PtPdSi (F-43m) was studied in PBE, where its lattice parameter a equals 5.732 angstrom, its mass density equals 11.63 g/cm³ and its average nearest-neighbour interatomic distance equals 2.482 angstrom.
Within PET-OMAD-S (machine-learned potential), Sn3Si7C2 (P3m1) (at 8 GPa) is found to have a volume of 19.0 Å³/atom.
Within TPSS, Fe2CoPt (Cmmm) is found to have a density of states within about 0.2 eV of the Fermi energy of 0.886 states/eV per atom, an average v_F of 3.121 10⁵ m/s, a spin polarization near E_F of -58.85 % and a largest atomic spin magnetic moment of 2.677 μ_B.
A sheet of PbSnI4 was studied in SCAN (remark: doubtful: it includes the strain energy of another functional's geometry), where its heat of formation equals -0.73 eV per atom.
silver hydrogen fluoride (R-3m) was studied in PBE, where its volume equals 15.0 Å³/atom.
Within HSE06, platinum diarsenide (P-3m1) (initial symmetry C2/m) is found to have a theoretical energy band gap of 0.00 eV. Experimentally, PtAs2 (Pa-3) has a band gap of 0.8 eV (polycrystal, thermal gap, approximate, sintered sample, from 700-1000 K data, resistivity vs temperature).
Within mBJ, Sc3Al2InN6 (Pmm2) is found to have a hole conductivity effective mass (directional harmonic mean) of 0.529 m_e.
Sc2HgO2Te2 (R3m) was studied in PBE+D3(BJ), where its heat of formation equals -1.31 eV per atom.
hexagonal Laves phase TaFe2 was studied in PBE, where its density of states within about 0.4 eV of the Fermi energy equals 1.295 states/eV per atom, its spin polarization near E_F equals -10.39 % and its largest atomic spin magnetic moment equals 1.387 μ_B.
Within r2SCAN, Sr2RuFeO6 (Fm-3m) is found to have a lattice parameter a of 7.860 angstrom, a mass density of 5.857 g/cm³ and an average nearest-neighbour interatomic distance of 2.117 angstrom.
Within MACE-MPA-0 (machine-learned potential), high quartz (silicon dioxide) (biaxially strained by -2% in the (10-10) plane) is found to have a volume of 13.7 Å³/atom. As measured, unstrained SiO2 (P6222) has a volume of 13.23 Å³/atom (diffraction).
WMo2N3 (P-3m1) (biaxially strained by -1.6% in the (0001) plane) was studied in PET-MAD-S 1.6 (machine-learned potential), where its volume equals 9.8 Å³/atom.
Within PET-MAD-S 1.6 (machine-learned potential), an atomically thin sheet of SnBiSbTe4 (remark: without LO-TO splitting) is found to have a highest-frequency Γ mode without LO–TO splitting of 169 cm-1.
cubic perovskite CsCdF3 (Pm-3m) (-2.4% biaxial strain in the (001) plane) was studied in PBEsol, where its volume equals 17.2 Å³/atom.
Zr3TiO8 (I-42m) (biaxially strained by +1% in the (110) plane) was studied in SevenNet-l3i5 (machine-learned potential), where its volume equals 11.5 Å³/atom.
Within vdW-DF, KLaCo2O6 (P4/mmm) (remark: doubtful: it includes the strain energy of another functional's geometry) is found to have a heat of formation of -1.80 eV per atom.
NiCuSe2S2 (P2/m) was studied in r2SCAN, where its density of states within about 0.2 eV of the Fermi energy equals 0.525 states/eV per atom.
Within MACE-MPA-0 (machine-learned potential), zirconium (Ibam) is found to have a volume of 23.5 Å³/atom. Experimentally, Zr (Im-3m) has a volume of 23.72 Å³/atom (diffraction).
Sn3Ge3N8 (Pm) (biaxially strained by +1.5% in the (100) plane) was studied in PBE, where its theoretical minimum direct energy gap equals 0.483 eV.
Within LDA, Mo4Se3Te5 (Pm) (biaxially strained by -2% in the (001) plane) (remark: doubtful) is found to have an average electron effective mass of 0.47 m_e.
Within rVV10, TaSn4S10 (P-3m1) (+1.6% [1-100] uniaxial strain) is found to have a mean strain normal to the load axis of -0.428 %.
Within PBEsol, MnFe3Ni12 (P4/mmm) (biaxially strained by -0.8% in the (001) plane) is found to have a volume of 10.6 Å³/atom.
MnFe4Ni11 (Cm) was studied in MACE-MPA-0 (machine-learned potential), where its bulk modulus equals 191 GPa.
Pb2HfTiO6 (P4mm) was studied in PBE, where its wavenumber of the lowest-lying optical phonon at the Brillouin zone centre (negative if imaginary) equals -62.98 cm-1.
B2 CdAg was studied in PBEsol, where its bulk modulus equals 98 GPa.
Hg4PTe2Br (Pmm2) (at the lattice parameters of Cd4PTe2Br) was studied in PBE, where its theoretical energy band gap equals 0.00 eV.
Within MACE-MPA-0 (machine-learned potential), In2Ga3Sb5 (R3m) (remark: without LO-TO splitting) is found to have a highest-frequency Γ mode without LO–TO splitting of 195 cm-1.
Cs2AuSbI6 (P4/mmm) was studied in revTPSS (remark: doubtful), where its density of states within about 0.2 eV of the Fermi energy equals 0.162 states/eV per atom.
Within GFN1-xTB (tight binding), Al2PAs (Cm) (remark: without LO-TO splitting) is found to have a highest-frequency Γ mode without LO–TO splitting of 410 cm-1.
TiW2Ge3Si3 (Cm) was studied in PBEsol, where its average distance from the Ti site to its 10 nearest neighbors equals 2.669 angstrom.
AlB3N2As2 (Pmm2) was studied in LDA, where its heat of formation equals -0.13 eV per atom.
hexagonal chromium disilicide (+2.4% [0001] uniaxial strain) was studied in PBEsol (remark: without LO-TO splitting), where its highest-frequency Γ mode without LO–TO splitting equals 468 cm-1. As measured, CrSi2 (P6222) has a highest zone-centre phonon of 456 cm⁻¹ (the highest Raman-active mode, at 295 K, by Raman spectroscopy, on a single crystal).